{"formula": "Ru", "case": "(111) film, about 11 Å thick, with Rh for the outermost Ru", "xc": "r2SCAN meta-GGA", "workfunction [eV]": 4.87}
{"formula": "FeCo2Ni", "sg": "P4/mmm", "xc": "WC", "computed band gap [eV]": 0.00}
{"formula": "TaVO5", "sg": "P21/m", "case": "(010) surface plane, 3.7 Å film", "xc": "LDA+U", "remark": "doubtful: it includes the strain energy of another functional's geometry", "surface energy per unit area [J/m2]": 0.80}
{"formula": "ilmenite CdSnO3", "sg": "R-3", "case": "(11-20) surface, 8.2 Å film", "xc": "GGA-PBE", "CBM depth below vacuum [eV]": 5.58}
{"formula": "Ca2SnO4", "sg": "Pbam", "xc": "GGA-PBEsol", "volume per atom [Å³ per atom]": 13.0, "experiment": "volume = 13.02 Å³/atom (diffraction)"}
{"formula": "GaAlP2", "sg": "P3m1", "case": "(11-20) surface plane, 7.6 Å film", "xc": "PET-OMat-S (machine-learned potential)", "surface energy per unit area [J/m2]": 0.73}
{"formula": "Li2O", "sg": "R-3m", "case": "cadmium at the lithium position (CdLi), under +1.6% of biaxial strain in the (111) plane, 1 in 16", "xc": "GGA-PBEsol", "unit-cell parameter a [Å]": 3.294, "c lattice constant [Å]": 8.891, "average bond length at the dopant site (4 nearest neighbors) [Å]": 2.293, "relative variation of the volume per atom [%]": 12.92}
{"formula": "In2AlPAs2", "sg": "Cm", "xc": "rSCAN", "electron effective mass m* [m₀]": 0.07}
{"formula": "Al4SeS3", "sg": "P3m1", "case": "Cd substituting for Al (site 1 of 4), 1 in 16", "xc": "HSE06 hybrid DFT", "computed maximum gap around the Fermi energy [eV]": 1.367, "computed energy gap between occupied and unoccupied states [eV]": 0.000, "total spin moment ms of the cell [μB]": 0.977, "maximum site-projected spin moment [μB]": 0.095}
{"formula": "Ni2GeSi", "sg": "Pmc21", "case": "(010) surface plane, 16.9 Å film", "xc": "GGA-PBE", "density of states at the Fermi level [states/eV per atom]": 0.463}
{"formula": "Ti3AlCrN5", "sg": "Cm", "xc": "DFT-LDA", "remark": "doubtful: it includes the strain energy of another functional's geometry", "ΔHf [eV per atom]": -1.99}
{"formula": "Na3Bi", "sg": "Fm-3m", "case": "(110) surface plane, 8.1 Å film", "xc": "HSE06 hybrid DFT", "remark": "doubtful: the step to a band edge, which was taken from another method's bands, may not hold here", "workfunction [eV]": 3.85}